| Formula | Space group | Case | Theory | Result | observed |
|---|---|---|---|---|---|
| Cs2PbSe2 | P21/c | (100) surface | r2SCAN+rVV10 | specific surface energy 0.23 J/m2 | - |
| MgIn3 | Pm-3m, no. 221 | - | r2SCAN+rVV10 | theoretical band gap 0.00 eV | - |
| BaSiO3 (barium metasilicate) | P2_12_12_1, no. 19 | H interstitial defect | the study of a defect (r2SCAN, against HSE06's band edges) | ΔH_f of the defect at E_F = E_VBM + E_g/2 in its most favorable growth limit 0.93 eV | - |
| Ti4N5 | P-1, no. 2 | (100) surface plane | r2SCAN | work function φ 3.77 eV | - |
| scheelite-type hafnium silicate | I4_1/a, no. 88 | - | GW (G0W0 from r2SCAN) | theoretical band gap 7.55 eV | HfSiO4 (amorphous): band gap 6.0 eV |
| ScNiB3 | P-6m2, no. 187 | - | r2SCAN | net magnetization 0.00 μ_B/atom | - |
| 4H-zinc sulfide | - | - | r2SCAN | volume 19.6 Å^3/atom | volume 19.81 Å³/atom (4-layer polytype, diffraction) |
| B4As3P | I-42m, no. 121 | H interstitial defect | r2SCAN, against HSE06's band edges | donor ionization energy 1.04 eV; acceptor transition level relative to the valence band maximum 1.02 eV; ionization energy of the deepest defect level, measured from the nearer band edge 0.81 eV; ΔE_form(H_i, q = +1) at the VBM 2.38 eV | - |
| Sc5Ge2S3 | Cmmm, no. 65 | - | r2SCAN | shear modulus 59 GPa; elastic modulus 149 GPa | - |
| CsK2Pd4Sn2 | Fmm2, no. 42 | - | PBEsol | volume 35.2 Å^3/atom | - |
| Ta3Nb4C7 | P6_3/m, no. 176 | - | r2SCAN | B_0 322 GPa | - |
| Ba3Ta2O7 | I4/mmm, no. 139 | - | r2SCAN | volume 15.0 Å^3/atom | - |
| Cu2SiO3 | P6/mmm, no. 191 | - | HSE06 | formation enthalpy -1.65 eV/atom | - |
| Er5Pd2Au | Cmcm | - | r2SCAN | formation enthalpy -0.74 eV/atom | - |
| KNaIr4Zn2Ge4 | Pmma | - | a learned potential, on slabs that it relaxed and DFT didn't | weighted surface energy ⟨γ⟩ from the Wulff construction (slabs optimised with an ML potential, not with DFT) 0.44 J/m2; Wulff area fraction of the main facet family from slabs relaxed with a machine-learning potential but not with DFT 77 %; equilibrium crystal shape (ECS) flatness (slabs relaxed by ML potential, not DFT) 6.71; equilibrium crystal shape (ECS) elongation from MLFF-relaxed slabs without DFT relaxation 1.04; Wulff shape sphericity (MLIP-relaxed slabs, no DFT relaxation) 0.54 | - |
| YIn2Te4 | R-3m, no. 166 | - | r2SCAN+rVV10 | net magnetization 0.00 μ_B/atom | - |